formula, symmetry, case, theory, remark, result, lab value
ordered ScTa₀.₅Nb₀.₅O₄, No. 5, -, r²SCAN, -, alloy formation enthalpy from the C2/c parent compounds ScTaO₄ and ScNbO₄ 0.317 meV per atom, -
W₃GeSi₅(010) surface, No. 42, 20.7 Å film, PBE, -, ⟨dNN⟩ 2.576 Å; slab thickness between the outermost nuclei 18.59 Å; separation of the closest pair of atoms 2.514 Å, -
molybdenum(110) surface, No. 229, 6.6 Å film, PBEsol, -, D(E) averaged from about 0.2 eV below to about 0.2 eV above EF 0.997 states/eV per atom, -
Ge3Si7, C2, -, PBE, -, cell parameter a 12.39 Å; lattice parameter b 5.544 Å; c lattice constant 8.764 Å, -
ordered Ge₁.₅Si₁.₅N₄, No. 9, -, r²SCAN, doubtful: it includes the strain energy of another functional's geometry, formation energy per atom -0.71 eV/atom, -
Pb₂Bi₂Te₅(010) surface, No. 8, 6.3 Å film, PBE, -, CBM depth below vacuum 3.21 eV, -
W₃ReS₆Se₂, No. 8, "2D sheet, 1 layer", PBE+D3(BJ), -, formation energy per atom -0.60 eV/atom, -
Ni₃Ga, No. 221, -, PBE, -, cell parameter a 3.585 Å, a = 3.576 Å (Cu3Au type)
TaPtSe₄, No. 164, "I_Se (next to 3 Pt), 1 in 16", rev-vdW-DF2, -, D(E) averaged from about 0.4 eV below to about 0.4 eV above EF 0.441 states/eV per atom, -
Sc4Y2AlGaN8, Fmmm, -, SCAN, doubtful, electron band mass 0.34 m0, -
Heusler ScCu2In, Fm-3m, -, MACE-MPA-0 (machine-learned potential), -, V/N 16.7 Å3/atom, volume 16.09 Å³/atom (diffraction)
ordered Sc₀.₅Ga₀.₅N(112̄0) surface, No. 156, 8.5 Å film, PBE, -, ionization potential 4.34 eV, -
Fe4CoPtNi2, P4/mmm, "B substituting for Ni (next to 8 Fe and 4 Pt), 1 in 8", r²SCAN, doubtful: it includes the strain energy of another functional's geometry, substitutional energy 1.51 eV, -
NaLi₂Sb, No. 186, -, PBEsol, -, K0 26 GPa, -
Cs2O, R-3m, "(11-20) surface, 4.2 Å film", PBE, -, ⟨dNN⟩ 2.668 Å; slab thickness between the outermost nuclei 2.723 Å; separation of the closest pair of atoms 2.668 Å, -
Ta₂Mo₂CN, No. 119, -, PBEsol, -, D(E) averaged from about 0.2 eV below to about 0.2 eV above EF 0.453 states/eV per atom; shear modulus (VRH average) 158.8 GPa; isotropic Young's modulus in the Voigt–Reuss–Hill (VRH) scheme 401.3 GPa; elastic tensor component C11 594.3 GPa; elastic tensor component C12 120.5 GPa; elastic tensor component C13 174.7 GPa, -